{"formula": "α-CsCl(110) surface", "sg": "Pm3̄m, #221", "case": "8.6 Å slab", "xc": "HSE06@PBE", "E_vac − E_CBM [eV]": 0.84}
{"formula": "MoSn₂S₆", "sg": "R3̄, #148", "xc": "DFT-LDA", "atomic volume [Å3/atom]": 20.1}
{"formula": "Sc₂Ge₂Se₂S₃", "sg": "P3m1, #156", "xc": "rev-vdW-DF2", "atomic volume [Å3/atom]": 21.7}
{"formula": "AuSb2GaTe5", "sg": "P3m1", "case": "neutral Ga vacancy, 36-atom cell", "xc": "rVV10", "mean outward relaxation of the nearest neighbours around the defect [Å]": 0.004, "displacement d_max of the most displaced host atom [Å]": 0.316}
{"formula": "WRuO₄", "sg": "Cmmm, #65", "case": "N-for-O substitution (next to 2 Ru and 1 W), 25% N doping, -2% biaxial strain in the (010) plane ({110} in the parent tetragonal cell)", "xc": "DFT (r2SCAN)", "remark": "doubtful: the average over energy may be far from the value at the Fermi level itself, and can even change the other way", "density of electronic states g(E) within roughly 0.4 eV on either side of the Fermi level [states/eV per atom]": 0.445}
{"formula": "Ga₃AlAs₃Sb", "sg": "Pmm2, #25", "xc": "DFT (PBEsol)", "cell parameter a [Å]": 4.090, "lattice parameter b [Å]": 8.183, "length of lattice vector c [Å]": 5.757, "density ρ [g/cm^3]": 5.022, "average nearest-neighbor distance [Å]": 2.475, "avg. distance from As to its 4 NNs [Å]": 2.469}
{"formula": "pyrite-type CdS₂(001) surface", "sg": "Pa3̄, #205", "case": "12.6 Å slab", "xc": "PBE+rVV10L", "remark": "doubtful: it includes the strain energy of another functional's geometry", "surface energy [J m⁻²]": 0.36}
{"formula": "HfSiC₂", "sg": "P6₃mc, #186", "xc": "DFT (r2SCAN)", "calculated width of the largest electronic gap close to EF [eV]": 1.349, "calculated electronic gap between occupied and empty levels [eV]": 1.349}
{"formula": "CsCl-type FeAl", "xc": "DFT (PBEsol)", "cell parameter a [Å]": 2.845, "density ρ [g/cm^3]": 5.972, "average nearest-neighbor distance [Å]": 2.464, "smallest interatomic separation [Å]": 2.464, "experiment": "a = 2.908 Å (CsCl type, powder diffraction), density = 5.56 g/cm³"}
{"formula": "Cd₃SeS₂(100) surface", "sg": "Imm2, #44", "case": "6.3 Å slab", "xc": "DFT (PBEsol)", "surface energy [J m⁻²]": 0.43}
{"formula": "rutile TiO₂(100) surface", "sg": "P4₂/mnm, #136", "case": "9.2 Å slab", "xc": "DFT (PBEsol)", "E_vac − E_CBM [eV]": 5.29, "experiment": "TiO2 (rutile, P42/mnm): electron affinity = 4 eV"}
{"formula": "CsCl-type RuAl(110) surface", "case": "12.5 Å slab", "xc": "DFT (r2SCAN)", "density of electronic states g(E) within roughly 0.2 eV on either side of the Fermi level [states/eV per atom]": 0.837}
{"formula": "TiSiO₄", "sg": "F4̄3m, #216", "case": "Al-for-Ti substitution, 1-in-4 replacement", "xc": "DFT (PBEsol)", "cell parameter a [Å]": 7.859, "average distance from the impurity site to the 4 nearest atoms [Å]": 1.739, "lattice volume change on a per-atom basis [%]": -1.623}
{"formula": "Hf2Ni2PbSi", "sg": "P-4m2", "xc": "DFT (PBEsol)", "mixing energy relative to HfNiSi and HfNiPb in the F4̄3m structure [meV per atom]": 46.96}
{"formula": "MnSb", "sg": "P63/mmc", "xc": "DFT (PBE)", "net magnetization [μB/atom]": 1.54, "experiment": "saturation moment per atom = 1.76 μB (0 K)"}
{"formula": "hexagonal NiS(101̄0) surface", "case": "11.8 Å slab", "xc": "DFT (PBE)", "remark": "doubtful: it includes the strain energy of another functional's geometry", "surface energy [J m⁻²]": 0.42}
{"formula": "Pt₂GeSi(100) surface", "sg": "Pmma, #51", "case": "5.0 Å slab", "xc": "revPBE", "remark": "doubtful: it includes the strain energy of another functional's geometry", "surface energy [J m⁻²]": 0.42}
{"formula": "B3 TiC(110) surface", "case": "14.9 Å slab", "xc": "DFT (PBEsol)", "VBM depth below vacuum [eV]": 3.56}
{"formula": "GaAlN₂(112̄0) surface", "sg": "P3m1, #156", "case": "6.3 Å slab", "xc": "DFT-LDA", "E_vac − E_CBM [eV]": 3.93}
{"formula": "YAl₂N₃", "sg": "Cmc2₁, #36", "case": "Zn-for-Al substitution, 25% Zn substitution", "xc": "HSEsol", "calculated width of the largest electronic gap close to EF [eV]": 2.462, "calculated electronic gap between occupied and empty levels [eV]": 0.344, "net magnetic moment of the simulation cell (spin only) [μ_B]": 1, "max. atomic spin moment ms [μ_B]": 0.298}
{"formula": "orthorhombic OsB₂", "sg": "Pmmn, #59", "case": "Mo-for-Os substitution, 1-in-8 replacement", "xc": "PET-OMat-S (machine-learned potential)", "substitution energy E_sub [eV]": -0.70}
{"formula": "InGa₂Al₃P₆", "sg": "Cm, #8", "xc": "DFT (PBE)", "B0 [GPa]": 77}
{"formula": "Cs₂O(001) surface", "sg": "Pnnm, #58", "case": "10.5 Å slab", "xc": "DFT (PBEsol)", "E_vac − E_CBM [eV]": 1.31, "experiment": "Cs2O (R-3m): electron affinity = 0.6 eV (approximate)"}
{"formula": "Zn₃Sb₂P₄", "sg": "P4̄3m, #215", "xc": "optB88-vdW", "density of electronic states g(E) within roughly 0.4 eV on either side of the Fermi level [states/eV per atom]": 0.218}
{"formula": "TaWMoP3", "sg": "P3m1", "case": "neutral Ta-on-W antisite, 24-atom cell, from the pure elements", "xc": "SevenNet-l3i5 (machine-learned potential)", "formation enthalpy [eV]": -1.07}
{"formula": "Al2PSb", "sg": "R3m", "case": "(11-20) surface, 8.2 Å film", "xc": "DFT (PBEsol)", "E_vac − E_CBM [eV]": 4.33}
{"formula": "Ge3Si3N8", "sg": "P-6", "case": "O substituting for N (next to 2 Ge and 1 Si), 1 in 16", "xc": "DFT (r2SCAN)", "calculated width of the largest electronic gap close to EF [eV]": 2.183, "calculated electronic gap between occupied and empty levels [eV]": 0.000}
{"formula": "SbGaSe₂Te", "sg": "R3m, #160", "case": "ultrathin sheet, 1-layer-thick film", "xc": "PBE+D4", "cleavage energy Ecl [J m⁻²]": 0.49}
{"formula": "WMoSe₃Te", "sg": "P3m1, #156", "case": "neutral W monovacancy, 24-site supercell", "xc": "PBE+D3(BJ)", "remark": "doubtful", "net magnetic moment of the simulation cell (spin only) [μ_B]": 0.379, "max. atomic spin moment ms [μ_B]": 0.074}
{"formula": "Sn2S3Se", "sg": "Pmc21", "case": "sheet, 2 layers", "xc": "PBE+D3(BJ)", "calculated VBM–CBM gap [eV]": 0.86}
{"formula": "alpha-GeSe", "sg": "Pnma", "case": "sheet, 3 layers", "xc": "PBE0@PBE", "calculated minimum direct band gap [eV]": 2.054, "experiment": "GeSe (Pnma): smallest direct gap = 1.52 eV (nanostructure, 4 layers, diffuse reflectance)"}
{"formula": "Sc₂AlN₃", "sg": "C2/m, #12", "xc": "DFT (PBE)", "calculated VBM–CBM gap [eV]": 0.47}